First-principles data

- Mo$_{2}$WB$_{6}$ (R$\bar{3}$m): PBEsol average volume per atom 8.7 A^3/atom
- titanium tritelluride (P2$_{1}$/m): vdW-DF3-opt1 average volume per atom 26.6 A^3/atom
- hcp aluminium (P6$_{3}$/mmc), +1.6% uniaxial strain along [0001]: vdW-DF3-opt1 average volume per atom 16.6 A^3/atom [measured: unstrained Al (Fm-3m): volume 16.60 Å³/atom (diffraction)]
- Ta$_{4}$W$_{3}$Al (Pmmm): EAM (force field) average volume per atom 17.2 A^3/atom